compound, symmetry, case, theory, remark, result, experimental value
rhombohedral Bi2FeLa6Ru, "R3m, #160", -, MS-B86bl, doubtful, formation enthalpy -0.48 eV per atom, -
Ti2AlN, P63/mmc, -, DFT-PBEsol, -, formation enthalpy -1.29 eV per atom, -
tetragonal ordered HgS0.25Se0.5Te0.25, "I-42m, #121", -, HISS+SOC, -, volume 28.9 Å³/atom, -
orthorhombic Be2CdS2Se, "Cmc2_1, #36", -, DFT-PBEsol, -, m_h* (harmonic average over directions) 0.420 mₑ; Voigt–Reuss–Hill shear modulus 38.25 GPa; VRH Young's modulus 98.73 GPa; Poisson's ratio (Hill) 0.290; isotropic aggregate V_P 5.525 km s⁻¹, -
triclinic ordered Al1.5In0.5SSe2, "P1, #1", -, DFT-r2SCAN, -, "relative permittivity ε_r (electronic contribution, averaged over directions) 5.315; directionally averaged long-wavelength refractive index 2.305", -
hexagonal BrFr3O, "P6_3/mmc, #194", -, DFT-r2SCAN, -, volume 40.7 Å³/atom, -
PbCdS2, R-3m, -, DFT-PBEsol, -, volume 22.5 Å³/atom, -
trigonal CNNb2Ta2, "P3m1, #156", (11-20) plane strained biaxially by +1%, DFT-PBEsol, -, wavenumber of the lowest-lying optical phonon at the Brillouin zone centre (negative if imaginary) 69.93 1/cm, -
Ba2ScO3F, P4/nmm, -, DFT-PBEsol, -, theoretical minimum vertical band gap 3.737 eV, -
orthorhombic CN, "Pnnm, #58", (010) plane strained biaxially by +1.6%, MACE-MPA-0 (machine-learned potential), -, volume 6.4 Å³/atom, -
SrNi2Si, R-3m, -, PET-OMat-S (machine-learned potential), -, bulk elastic modulus 76 GPa, -
monoclinic Ag2MgO4Si, "C2/m, #12", -, DFT-PBEsol, -, electron effective mass 0.40 mₑ, -
tetragonal SeTaTi, "P4/nmm, #129", -, r²SCAN+D3(BJ)-ATM, -, mean density of states in a window of roughly ±0.4 eV centred on E_F 0.554 states/eV per atom, -
cubic BaPt4Zn, "F-43m, #216", -, rSCAN, -, mean density of states in a window of roughly ±0.2 eV centred on E_F 0.630 states/eV per atom, -
tetragonal Co2FeZn, "P4/mmm, #123", -, DFT-HSE06, doubtful: it relaxed to a cell whose proportions differ from the given one's by over 8%, formation enthalpy -0.18 eV per atom, -
triclinic Na2Rb2S3SeZr, "P1, #1", -, PET-OMat-S (machine-learned potential), -, wavenumber of the lowest-lying optical phonon at the Brillouin zone centre (negative if imaginary) 37.45 1/cm, -
CuAl2O4, Fd-3m, -, MACE-MPA-0 (machine-learned potential), -, volume 9.7 Å³/atom, volume 9.40 Å³/atom (diffraction)
tetragonal ordered Sn0.3Si0.7, "I-4m2, #119", uniaxial strain ε = -1.5% along [110], DFT-PBEsol, -, volume 23.6 Å³/atom, -
trigonal Au2Se, "P-3m1, #164", -, DFT-HSE06, without LO-TO splitting, highest-frequency Γ mode without LO–TO splitting 130 1/cm, -
monoclinic Cl4NaOTa, "C2, #5", "(100) in-plane biaxial strain of -2.4%, no out-of-plane cell relaxation", r²SCAN+D3(BJ), -, wavenumber of the lowest-lying optical phonon at the Brillouin zone centre (negative if imaginary) 29.37 1/cm, -
CaInVF6, P312, -1.5% uniaxial strain along [0001], PET-OMat-S (machine-learned potential), without LO-TO splitting, highest-frequency Γ mode without LO–TO splitting 472 1/cm, -
wurtzite AlN, -, -, PET-OMat-S+D3(BJ) (machine-learned potential), -, volume 10.4 Å³/atom, volume 10.43 Å³/atom (diffraction)
orthorhombic C2CuLa, "Amm2, #38", -, DFT-r2SCAN, -, formation enthalpy -0.12 eV per atom, -
Ir4P4TeS3, R3, -, DFT-HSE06, -, D_calc 9.745 g/cc; average distance from each atom to its closest neighbor 2.270 Å; a-axis length 8.201 Å; unit-cell edge length c 9.799 Å; Te–neighbour distance averaged over the 4 closest atoms 2.481 Å; S–neighbour distance averaged over the 4 closest atoms 2.386 Å, -